Calculated properties

HSE06 hybrid DFT run on Rb2LiCuSeS (Pmm2) finished: theoretical least direct gap = 2.22 eV, theoretical band gap with spin-orbit coupling = 2.14 eV
HSE06 hybrid DFT run on K2W2O7 (Cmce) finished: theoretical least direct gap = 5.49 eV
HSE06 hybrid DFT run on Ba2Ag(PO4)2 (C2/m) finished: theoretical least direct gap = 2.29 eV
HSE06 hybrid DFT run on 2H-tungsten disulphide (P63/mmc, hexagonal) finished: theoretical least direct gap = 2.23 eV, theoretical band gap with spin-orbit coupling = 1.71 eV [experiment: smallest direct gap 1.97 eV (roughly, as the A exciton's energy, at an unstated temperature, by spectroscopic ellipsometry, on exfoliated multilayer flakes), band gap 1.35 eV (2H, single crystal, 300 K, indirect, optical absorption)]
HSE06 hybrid DFT run on KYSiS4 (P21) finished: theoretical least direct gap = 3.91 eV
HSE06 hybrid DFT run on ordered In2Se2.5S0.5 (I-4m2, tetragonal) finished: theoretical least direct gap = 1.30 eV
HSE06 hybrid DFT run on Mg4Zn7O11 (Cc) finished: theoretical least direct gap = 3.43 eV
HSE06 hybrid DFT run on KLi2AgP2O7 (C2/c, monoclinic) finished: theoretical least direct gap = 5.20 eV